DSH predicts that Sb4O5Cl2 (P21/c) has a calculated largest gap near EF of 4.291 eV and a calculated energy gap between occupied and unoccupied states of 4.291 eV. In experiments on it, the band gap is 3.4 eV (powder, UV-vis absorption edge).
GW (G0W0 from r2SCAN) gives a neutral Sc-on-In antisite in Sc2InN3 (Pmmm) (48-atom cell) a calculated largest gap near EF of 1.768 eV and a calculated energy gap between occupied and unoccupied states of 1.768 eV.
SG4 predicts that a S(O) center in calcite CaCO3 (R-3c, no. 167) (substituted fraction x = 1/24) has a calculated largest gap near EF of 4.021 eV and a calculated energy gap between occupied and unoccupied states of 4.021 eV.
DD-r2SCANH predicts that a Pd(In) center in In2Si2O7 (C2/m, no. 12) (substituted fraction x = 1/6) (remark: doubtful) has a calculated largest gap near EF of 3.934 eV.
HSE06 hybrid DFT predicts that a Br(Cl) center (3-fold site) in α-Y2NCl3 (substituted fraction x = 1/12) has a calculated largest gap near EF of 4.838 eV and a calculated energy gap between occupied and unoccupied states of 4.838 eV.
DD-RSH-CAM predicts that a Zr(Cu) center in chalcopyrite InCuTe2 (substituted fraction x = 1/8) (remark: doubtful) has a calculated largest gap near EF of 0.283 eV, a cell spin magnetic moment of 1 Bohr magnetons and a largest local spin magnetic moment μ_spin of 0.443 Bohr magnetons. In experiments on undoped InCuTe2 (I-42d), the band gap is 1.06 eV.
MS1 gives a Cr(Li) (q = 0) center (site 2 of 2) in CrLi5Cl8 (Cmmm, no. 65) (supercell of 28 atoms) (remark: doubtful) a calculated largest gap near EF of 0.932 eV.
r2SCAN meta-GGA gives a V(O) (q = 0) center (next to 2 Hf and 1 Ti) in NbHf2TiO8 (Cmmm, no. 65) (supercell of 24 atoms) a calculated largest gap near EF of 2.394 eV and a calculated energy gap between occupied and unoccupied states of 0.257 eV.